First-principles data

Al1 Co8 Ti3 [No. 156] was studied in DFT (r2SCAN) (remark: doubtful), where its near-Fermi-level density of states (DOS, window half-width ≈ 0.4 eV) equals 1.027 states/eV per atom, its DOS spin polarization near E_F equals -41.37 % and its largest local magnetic moment (spin contribution) equals 1.650 μB. O4 Si1 Sn1 [No. 65] was studied in DFT (LDA), where its Debye temperature (elastic) equals 734.5 K. Within hybrid DFT (HSE06), Co3 Ni2 [No. 123] is found to have a heat of formation of -0.11 eV atom⁻¹. LaPdAl [Pnma] was studied in DFT (r2SCAN), where its cell volume per atom equals 22.0 Å³ per atom. Within PET-OMat-S (machine-learned potential), Co3 Ru4 [No. 139] is found to have a cell volume per atom of 12.6 Å³ per atom. Cd5HgO6 [C2/m] was studied in DFT (r2SCAN), where its near-Fermi-level density of states (DOS, window half-width ≈ 0.4 eV) equals 0.248 states/eV per atom. As2 Cd1 Co1 Mg1 O8 [No. 1] was studied in DFT (r2SCAN) (remark: doubtful), where its reciprocal of the direction-averaged inverse hole effective mass equals 5.253 m₀. Within rVV10, C6 Cl4 S4 [No. 14] is found to have a heat of formation of 0.08 eV atom⁻¹. Co1 Ru3 Ta4 [No. 139] was studied in SevenNet-0 (machine-learned potential), where its modulus of rigidity (Hill average) equals 19.44 GPa, its aggregate Young's modulus Y (VRH) equals 56.25 GPa, its elastic tensor component C11 equals 233.5 GPa, its elastic tensor component C12 equals 122.2 GPa, its elastic tensor component C13 equals 170.2 GPa and its elastic tensor component C33 equals 185.7 GPa. PtTa2Te6 [C2/m] was studied in r2SCAN+D3(BJ), where its heat of formation equals -0.40 eV atom⁻¹. Within SevenNet-l3i5 (machine-learned potential), As1 Sb1 Sc2 [No. 166] is found to have a cell volume per atom of 23.0 Å³ per atom. Al5 Ni4 Pt1 [No. 83] was studied in rSCAN, where its near-Fermi-level density of states (DOS, window half-width ≈ 0.2 eV) equals 0.385 states/eV per atom. Ge2 S1 Se1 [No. 31] (+0.8% biaxial strain in the (010) plane) was studied in r2SCAN+rVV10 (remark: doubtful), where its CBM effective mass equals 0.30 m₀. Fe1 Pd2 Zn1 [No. 139] (spins 90° spiral) was studied in rVV10, where its calculated E_gap equals 0.00 eV. Al1 As1 Cd1 Te1 [No. 160] was studied in DFT (r2SCAN), where its reciprocal of the direction-averaged inverse hole effective mass equals 0.231 m₀, its modulus of rigidity (Hill average) equals 25.72 GPa, its aggregate Young's modulus Y (VRH) equals 66.69 GPa, its elastic tensor component C11 equals 90.23 GPa and its elastic tensor component C12 equals 33.53 GPa. Within MS1, iron monoboride (FeB) [No. 62] (spins up-up-down-down) is found to have a largest local magnetic moment (spin contribution) of 1.438 μB and a relative energy ΔE (FM start = 0) of 47.77 meV per Fe atom. When FeB (Pnma) is measured, the ordered moment is 1.1 μB (for Fe, 4 K, magnetisation).